Task: estimate the r2SCAN meta-GGA result for Zn2GeO4 (space group I-42d).
Answer: atomic volume 12.0 Å3/atom
Experimentally, Zn2GeO4 (R-3) has a volume of 13.41 Å³/atom (diffraction).